First-principles data

When orthorhombic Cs4U2V2O13 (Pmmn, no. 59) is calculated with r2SCAN, the K_0 is 34 GPa. When BiZnVO5 (P21/c) is calculated with r2SCAN, the K_0 is 73 GPa. We ran r2SCAN+rVV10 on triclinic Pr6CoBr10 (P-1, no. 2) and found that its K_0 is 19 GPa. We ran r2SCAN+rVV10 on monoclinic Ba2Zn2Sb3 (C2/m, no. 12) and found that its K_0 is 42 GPa. We ran r2SCAN+U on rhombohedral CoCO3 (R-3c, no. 167) and found that its K_0 is 134 GPa. Experiment gives CoCO3 (R-3c) a bulk modulus of 125 GPa (calcite structure, powder, 300 K, high-pressure energy-dispersive XRD). We ran r2SCAN on tetragonal Y4ZnAl3 (P4/mmm, no. 123) and found that its K_0 is 66 GPa. When TlCd(NO2)3 (R3) is calculated with r2SCAN, the K_0 is 37 GPa. We ran r2SCAN on CsCaCuH4 (P21/m) and found that its K_0 is 24 GPa. When MgPt6Zn5 (Immm) is calculated with r2SCAN, the K_0 is 186 GPa. We ran r2SCAN on cubic ScCoRhIn (F-43m, no. 216) and found that its K_0 is 132 GPa. When Ba7Pd4Au (Cm) is calculated with r2SCAN, the K_0 is 24 GPa. When triclinic C32H28Co3N6O10 (P-1, no. 2) is calculated with r2SCAN+rVV10, the K_0 is 23 GPa. When tetragonal Cu2MnAlTe4 (I-42m, no. 121) is calculated with r2SCAN+rVV10, the K_0 is 54 GPa. We ran r2SCAN on Sc2MgHfAs4 (P2/m) and found that its K_0 is 92 GPa. We ran r2SCAN on hexagonal La2AgAuSi2 (P-6m2, no. 187) and found that its K_0 is 87 GPa. We ran r2SCAN+rVV10 on monoclinic C2H5ClN6PbS (P2_1/c, no. 14) and found that its K_0 is 26 GPa. When trigonal Mg6Ir2Pd (P-3m1, no. 164) is calculated with r2SCAN, the K_0 is 93 GPa. We ran r2SCAN on hexagonal Zr4SnGeC2 (P-6m2, no. 187) and found that its K_0 is 146 GPa. We ran r2SCAN on monoclinic La2Sc3In4 (P2_1/c, no. 14) and found that its K_0 is 60 GPa. When monoclinic ordered Ba1.5Ca0.5Pt (C2/m, no. 12) is calculated with r2SCAN+rVV10, the K_0 is 16 GPa. When monoclinic La4BiTe2Se (P2/m, no. 10) is calculated with r2SCAN+rVV10, the K_0 is 61 GPa. We ran r2SCAN on monoclinic Sr2Ag2In (C2/c, no. 15) and found that its K_0 is 40 GPa. When orthorhombic Ag2CrO4 (Fddd, no. 70) is calculated with r2SCAN, the K_0 is 64 GPa. Measurements on Ag2CrO4 (Pnma) find a bulk modulus of 52 GPa (powder, 295 K, X-ray diffraction in a diamond-anvil cell to 3.5 GPa). We ran r2SCAN on Ti5Ga3 (P63/mcm) and found that its K_0 is 126 GPa.